First-principles data

formula	symmetry	system	theory	remark	result	expt.
Ga2Al2As3Sb	Cmm2	-	DFT-HSE06	without LO-TO splitting	highest Γ-point phonon frequency 367 1/cm	-
MnCd3Se4	P-42m	-	DFT-PBEsol	-	electron effective mass m* 0.11 m₀	-
ordered ZnS0.5Se0.5	P-4m2	external pressure of 1.5 GPa	DFT-HSE06	-	volume 21.1 Å3/atom	-
Pb2Hg4Se3S3	P1	(001) plane strained biaxially by +1%	DD-r2SCANH	-	calculated energy gap 1.99 eV	-
ZrNbN2	P4/mmm	-	DFT-PBEsol	-	electronic density of states near the Fermi level (within about 0.4 eV) 0.434 states/eV per atom	-
MgHg2Cd2S5	Imm2	-	DFT-r2SCAN	-	calculated E_g (direct) 0.968 eV	-
Li2IrSb	F-43m	-	rev-vdW-DF2	-	B_0 95 GPa	-
CaHgBr2	R-3m	cell parameters taken from CaHgI2	DFT-r2SCAN	-	calculated E_g (direct) 4.260 eV	-
Hf3Sn2S5Se5	P3m1	-	rVV10	-	frequency of the lowest Γ-point optical mode (negative values denote imaginary frequencies) 11.75 1/cm	-
Ba4SnGeSeS7	P1	-	DFT-PBEsol	-	B_0 29 GPa	-
two-layer pseudowollastonite (calcium metasilicate)	C2/c	under uniaxial strain of -1.2% in the [001] direction	DFT-r2SCAN	-	distance from Ca to its farthest first-shell neighbor 2.659 Å; strain averaged over the two transverse directions 0.459 %	-
Rb2NaTeH	P4/mmm	-	DFT-PBEsol	-	Θ_D (elastic) 181.7 K	-
CaPdSn	P4/nmm	-	DFT-r2SCAN	without LO-TO splitting	highest Γ-point phonon frequency 187 1/cm	-
As2Se3 (arsenic triselenide)	C2/m	under uniaxial strain of -1% in the [010] direction	r2SCAN+D3(BJ)	-	frequency of the lowest Γ-point optical mode (negative values denote imaginary frequencies) 44.39 1/cm	-
PdInBi	P6_3mc	-	DFT-r2SCAN	-	frequency of the lowest Γ-point optical mode (negative values denote imaginary frequencies) 35.82 1/cm	-
Sc2TiIr3	P2/m	-	DFT-PBEsol	-	volume 15.7 Å3/atom	-
Ca2Zn4B4ON	Cmmm	cell parameters taken from Ca2Co4B4ON	DFT-PBEsol	-	electronic density of states near the Fermi level (within about 0.4 eV) 0.220 states/eV per atom	-
AlBN2	Pmc2_1	(100) plane strained biaxially by -2.4%	optPBE-vdW	-	energy difference ΔE with respect to the unstrained lattice 19.79 meV per atom; half-trace of the in-plane stress tensor (compression negative) -16.18 GPa	-
Sr2Li2CoO2S2	I4/mmm	under uniaxial strain of +1.5% in the [001] direction	DFT-PBEsol	-	frequency of the lowest Γ-point optical mode (negative values denote imaginary frequencies) 98.25 1/cm	-
CdHg2Zn2Se5	R3m	-	DFT-r2SCAN	-	cell parameter a 4.204 Å; cell length c 52.09 Å; ρ 6.494 g/cm³; nearest-neighbor distance averaged over all atoms 2.550 Å; min. Se–1NN distance 2.441 Å; distance from Se to its farthest first-shell neighbor 2.651 Å	-
CdS (cadmium sulfide)	P6_3mc	external pressure of 1.5 GPa	DFT-r2SCAN	without LO-TO splitting	highest Γ-point phonon frequency 306 1/cm	CdS (F-43m): highest zone-centre phonon 246 cm⁻¹ (film, 4.1 nm, 100 K, in situ resonant Raman)
ScAlPAs	R3m	(11-20) plane strained biaxially by -0.5%	PET-MAD-S 1.6 (machine-learned potential)	-	energy difference ΔE with respect to the unstrained lattice 0.462 meV per atom; half-trace of the in-plane stress tensor (compression negative) -0.589 GPa	-
NbRhCo2Ni2	Imm2	-	PBEsol+SOC	-	calculated energy gap 0.00 eV	-
La2CoNiO6	R-3	+1.2% shear strain between [11-20] and [1-100]	DFT-HSE06	-	total magnetic moment per atom 0.30 μB per atom	-